Sc2AsSe (space group #194), on the lattice of Sc2AsTe
functional: SCAN
density of states within about 0.2 eV of the Fermi energy: 0.556 states/eV per atom

MgRhZn (space group #38), +1% biaxial strain in the (100) plane
functional: v2-sregTM
density of states within about 0.2 eV of the Fermi energy: 0.259 states/eV per atom

Ca2In (space group #139)
functional: rev-vdW-DF2
density of states within about 0.2 eV of the Fermi energy: 0.675 states/eV per atom
mean Fermi velocity ⟨vF⟩: 5.513 10⁵ m/s

In2GaTe2Se (space group P-3m1), -1.5% biaxial strain in the (11-20) plane
functional: LDA
remark: doubtful
density of states within about 0.2 eV of the Fermi energy: 0.378 states/eV per atom

PtIn6 (space group #123)
functional: PBEsol
remark: doubtful
density of states within about 0.2 eV of the Fermi energy: 0.479 states/eV per atom

YRh (space group P63/mmc)
functional: r2SCAN+D3(BJ)
density of states within about 0.2 eV of the Fermi energy: 0.416 states/eV per atom
mean Fermi velocity ⟨vF⟩: 4.618 10⁵ m/s

ordered Hf1.5Zr0.5N (space group #38), on the lattice of ZrTi3N2
functional: r²SCAN
density of states within about 0.2 eV of the Fermi energy: 0.390 states/eV per atom

CaZrPd2 (space group #123)
functional: vdW-DF-cx
remark: doubtful
density of states within about 0.2 eV of the Fermi energy: 0.650 states/eV per atom
mean Fermi velocity ⟨vF⟩: 4.277 10⁵ m/s

VW2CN2 (space group Amm2), on the lattice of NbW2CN2
functional: HSE06
density of states within about 0.2 eV of the Fermi energy: 0.336 states/eV per atom

YRuIn5 (space group P4/mmm)
functional: MS1
density of states within about 0.2 eV of the Fermi energy: 0.386 states/eV per atom

Ru2NiAl3 (space group #65)
functional: r²SCAN
density of states within about 0.2 eV of the Fermi energy: 0.234 states/eV per atom
direction-averaged ωp: 4.978 eV
product of resistivity and electron mean free path, averaged over directions: 15.10 10⁻¹⁶ Ω m²

GeTi2SiSb2 (space group #115)
functional: WC
density of states within about 0.2 eV of the Fermi energy: 0.463 states/eV per atom

YV2Sn2 (space group #139), on the lattice of YV2Ge2
functional: r²SCAN
density of states within about 0.2 eV of the Fermi energy: 0.421 states/eV per atom

YPd2Al3 (space group #191), +3% biaxial strain in the (10-10) plane
functional: PBEsol+SOC
density of states within about 0.2 eV of the Fermi energy: 0.418 states/eV per atom

WRuCu2 (space group #38)
functional: TM
density of states within about 0.2 eV of the Fermi energy: 0.665 states/eV per atom

TiAl2 (space group #10)
functional: r²SCAN
density of states within about 0.2 eV of the Fermi energy: 0.502 states/eV per atom
direction-averaged ωp: 3.956 eV
product of resistivity and electron mean free path, averaged over directions: 15.00 10⁻¹⁶ Ω m²

ScAgZn2 (space group #225)
functional: HSE06
density of states within about 0.2 eV of the Fermi energy: 0.314 states/eV per atom
mean Fermi velocity ⟨vF⟩: 7.097 10⁵ m/s

ordered Ta0.5Nb1.5Se (space group #99)
functional: r2SCAN+D3(BJ)
density of states within about 0.2 eV of the Fermi energy: 0.569 states/eV per atom

MgLa2Al (space group #225), on the lattice of MgY2Al
functional: PBEsol
density of states within about 0.2 eV of the Fermi energy: 0.684 states/eV per atom
mean Fermi velocity ⟨vF⟩: 3.772 10⁵ m/s

Cr2FeAl (space group Pmmm), -2.4% biaxial strain in the (001) plane
functional: SCAN+rVV10
remark: doubtful
density of states within about 0.2 eV of the Fermi energy: 0.377 states/eV per atom
mean Fermi velocity ⟨vF⟩: 3.291 10⁵ m/s
electron spin polarization in an energy window around EF: -34.81 %
largest local magnetic moment (spin contribution): 2.618 μ_B
E_strained − E_unstrained: 16.75 meV/atom
direction-averaged in-plane stress σip (positive for tension): -9.642 GPa

inverse Heusler Fe2CoSi (space group #216), +1.5% biaxial strain in the (001) plane
functional: r²SCAN
density of states within about 0.2 eV of the Fermi energy: 0.534 states/eV per atom
mean Fermi velocity ⟨vF⟩: 3.982 10⁵ m/s
electron spin polarization in an energy window around EF: -15.87 %
largest local magnetic moment (spin contribution): 2.836 μ_B
E_strained − E_unstrained: 3.327 meV/atom
direction-averaged in-plane stress σip (positive for tension): 3.438 GPa

CuAsSe (space group #164)
functional: r2SCAN+SOC
density of states within about 0.2 eV of the Fermi energy: 0.283 states/eV per atom

V2O3 (space group #71)
functional: PBEsol
density of states within about 0.2 eV of the Fermi energy: 0.462 states/eV per atom
direction-averaged ωp: 3.002 eV
product of resistivity and electron mean free path, averaged over directions: 15.11 10⁻¹⁶ Ω m²
experiment: V2O3 (R-3c): plasma energy 1.34 eV (single crystal, in the basal plane, 200 K, reflectance)

InBSb2 (space group #115)
functional: vdW-DF-cx
density of states within about 0.2 eV of the Fermi energy: 0.108 states/eV per atom